Calculations on monoclinic SnSiTe3 (C2/m) with DFT (PBEsol) yield an atomic volume of 32.6 Å^3/atom.

Calculations on orthorhombic ordered In0.5Ga0.5BP2 (Amm2) with r2SCAN+SOC yield a calculated largest energy gap near the Fermi level of 0.344 eV and a calculated occupied-unoccupied gap of 0.344 eV.

Calculations on Sc-site Ti in tetragonal Sc2CdSe4 (I41/amd) (on 1 of 8 sublattice sites) with Hartree-Fock yield a largest local magnetic moment (spin contribution) of 0.999 μB.

With PBEsol+U, we obtain for Ti substituting for Y in delafossite YCuO2 (R-3m) (1 in 7) a total magnetic moment per cell of 1 μB and a largest local magnetic moment (spin contribution) of 0.897 μB.

Calculations on tetragonal ordered Cs0.5Rb0.5BrF (I4mm) with r2SCAN meta-GGA yield a formation enthalpy of -2.02 eV atom⁻¹.

Calculations on tetragonal Ta4CrC4 (I4/m) with PET-OMat-S (machine-learned potential) yield an atomic volume of 11.8 Å^3/atom.

Calculations on a film with its surfaces parallel to the (11-20) planes of YNi2Ga (~12 Å thick, indexed on the ordered crystal's axes) with DFT (PBEsol) yield a calculated VBM–CBM gap of 0.00 eV.

With r2SCAN+D3(BJ), we obtain for CuSbS (Pnma) an atomic volume of 22.0 Å^3/atom.

Calculations on monoclinic ordered Sr2GaSi0.5Ge0.5N (Pm) with AM05 (remark: doubtful: it includes the strain energy of another functional's geometry) yield a formation enthalpy of -0.78 eV atom⁻¹.

Calculations on Cr substituting for V in Zr2TiVN4 (R3m) (1 in 4) with r2SCAN meta-GGA (remark: doubtful: the cells may be in different spin or electronic states, so their differences needn't come from the stated change) yield a length of lattice vector a of 3.138 Å, a length of lattice vector c of 30.12 Å, an average of the 6 shortest interatomic distances from the doping site of 2.122 Å and a relative change in mean atomic volume of 1.399 %.

Calculations on Mo-site La in Cr3Si-type Mo3Sn (16.7% La substitution) with DFT-LDA yield a density of states within about 0.4 eV of the Fermi energy of 0.786 states/eV per atom.

Calculations on a neutral vacancy on the Sb sublattice (site 1 of 7) in monoclinic ordered In0.25Ga0.75As0.125Sb0.875 (Cm) (pure-element reservoirs, 48-atom supercell) with DFT (PBEsol) (remark: doubtful) yield an E_form of 2.64 eV.

Experimentally, GaS (3-layer polytype, R-3m) has a band gap of 2.55 eV (film, room-temperature photoluminescence). With HSE06+D3, we obtain for S-site Be in rhombohedral GaS (gallium monosulfide) (R-3m) (on 1 of 14 sublattice sites) a calculated largest energy gap near the Fermi level of 1.724 eV and a calculated occupied-unoccupied gap of 1.724 eV.

With r2SCAN meta-GGA, we obtain for the (1 1 0) tetragonal Ti3Ni5 surface (P4/mmm) (4.3 Å thin film) a surface formation energy of 1.95 J/m^2.

Calculations on Cd4HgSeTe4 (I-4) with PET-OMat-S+D3(BJ) (machine-learned potential) yield an atomic volume of 33.5 Å^3/atom.

Calculations on a neutral vacancy on the Ge sublattice in orthorhombic BaRh3Ge2 (Imma) (pure-element reservoirs, 36-atom supercell) with PET-MAD-S 1.6 (machine-learned potential) yield an E_form of 2.95 eV.

Calculations on cubic ScCo2Al (Pm-3m) with r2SCAN meta-GGA (remark: doubtful: the cells may be in different spin or electronic states, so their differences needn't come from the stated change) yield a G_VRH of 92.83 GPa, a Hill Young's modulus E_H of 232.7 GPa, an elastic stiffness coefficient c11 of 266.3 GPa, an elastic stiffness coefficient c12 of 102.9 GPa and an elastic stiffness coefficient c44 of 101.1 GPa.

Calculations on In3SeF7 (P3m1) with rVV10 yield a calculated VBM–CBM gap of 2.19 eV.

With r2SCAN meta-GGA, we obtain for a neutral vacancy on the H sublattice in cubic HInO2 (P213) (64 atoms per supercell) a total magnetic moment per cell of 1 μB and a largest local magnetic moment (spin contribution) of 0.552 μB.

With DFT-LDA, we obtain for the (10-10) trigonal TiNi2Si6 surface (P-3m1) (12.8 Å thin film) a density of states within about 0.2 eV of the Fermi energy of 0.391 states/eV per atom.

Calculations on C substituting for S (site 3 of 6) in HP2-SiS2 (P21/c) (1 in 24) with DFT (PBEsol) yield a total magnetic moment per cell of 2 μB and a largest local magnetic moment (spin contribution) of 0.937 μB.

With DFT (PBEsol), we obtain for neutral N in an interstitial position in cubic Y4PdGa12 (Im-3m) (pure-element reservoirs, 34-atom supercell) (remark: doubtful) an E_form of 0.60 eV.

With r2SCAN+rVV10, we obtain for trigonal Y2CN2O2 (P-3m1) a formation enthalpy of -2.47 eV atom⁻¹.

With r2SCAN meta-GGA, we obtain for Si-site vanadium in β-moly disilicide (on 1 of 18 sublattice sites) a length of lattice vector a of 4.608 Å, a length of lattice vector c of 6.572 Å, an average of the 10 shortest interatomic distances from the doping site of 2.633 Å and a relative change in mean atomic volume of 0.993 %.

Calculations on Pt-site Ni in tetragonal Y2Pt2Sn (P4/mbm) (on 1 of 12 sublattice sites) with PBEsol+DMFT yield a maximum long-time d-shell magnetic moment in the paramagnetic phase of 0.052 μB and a max. instantaneous d moment of 0.975 μB.

With r2SCAN meta-GGA, we obtain for Ba9Ga4 (I4/m) a length of lattice vector a of 13.67 Å, a length of lattice vector c of 5.759 Å, a volumetric mass density of 4.676 g/cm^3, a ⟨d_NN⟩ of 3.445 Å and a shortest interatomic distance d_min of 3.389 Å.

Calculations on Hg-site Al in rhombohedral Rb2K2HgP2 (R-3m) (on 1 of 4 sublattice sites) with HSE06 hybrid DFT yield a calculated largest energy gap near the Fermi level of 0.816 eV and a largest local magnetic moment (spin contribution) of 0.016 μB.

With r2SCAN meta-GGA, we obtain for Si-site P (site 1 of 4) in trigonal TiSi4TaC6 (P3m1) (on 1 of 16 sublattice sites) a length of lattice vector a of 3.149 Å, a length of lattice vector c of 15.93 Å, an average of the 4 shortest interatomic distances from the doping site of 1.857 Å and a relative change in mean atomic volume of -0.303 %.

With r2SCAN meta-GGA, we obtain for triclinic NiPd2Sn4 (P1) an atomic volume of 19.7 Å^3/atom.

Calculations on a film with its surfaces parallel to the (100) planes of Y2Ge3N4O3 (slab thickness of about 8 Å, indexed in the ordered cell, N atoms nearest the surface replaced with Sb) with MS-B86bl yield an E_vac − E_VBM of 4.01 eV.

Calculations on a neutral vacancy on the Ti sublattice (site 2 of 2) in monoclinic Ti6C5O (C2/m) (36 atoms per supercell) with HSE06 hybrid DFT yield a density of states within about 0.4 eV of the Fermi energy of 0.146 states/eV per atom.

With GAM, we obtain for Ag-site Cd in rhombohedral Ag3VS3Se (R3m) (on 1 of 12 sublattice sites) a total magnetic moment per cell of 1.001 μB and a largest local magnetic moment (spin contribution) of 0.905 μB.